Calculated properties

Formula & Space group & Theory & Incompressibility [GPa] & observed \\
\hline
Ag5Fe4Ga3Se12 & P1 & DFT (r2SCAN) & 57 & - \\
ordered Cs$_{4.5}$K$_{1.5}$MnW$_2$O$_{12}$ & P1 & r2SCAN+U & 23 & - \\
Sc$_2$Ge$_2$O$_7$ (scandium pyrogermanate) & P4$_1$2$_1$2 & DFT (r2SCAN) & 166 & - \\
Ru15Zn2Al & C2/m & DFT (r2SCAN) & 270 & - \\
B$_2$O$_3$ (boron oxide) & Pc & DFT (r2SCAN) & 22 & B2O3 (amorphous): bulk modulus = 12.83 GPa (adiabatic, from measured elastic constants, Brillouin scattering) \\
Zn$_4$Pt$_2$K & P4/mmm & DFT (r2SCAN) & 42 & - \\
Ca2W3O8 & Cm & r2SCAN+U & 147 & - \\
Sn$_4$Y$_{18}$Rb$_3$Se$_{17}$ & C2/m & DFT (r2SCAN) & 59 & - \\
CuBe2P2N5 & Cmc21 & r2SCAN+rVV10 & 231 & - \\
Sn$_4$AgPt$_3$ & Cmce & DFT (r2SCAN) & 123 & - \\
monoclinic gallium telluride & - & r2SCAN+rVV10 & 24 & bulk modulus = 36.1 GPa (high-pressure diffraction) \\
PdMg$_9$Si$_{10}$P$_{20}$ & P1 & DFT (r2SCAN) & 80 & - \\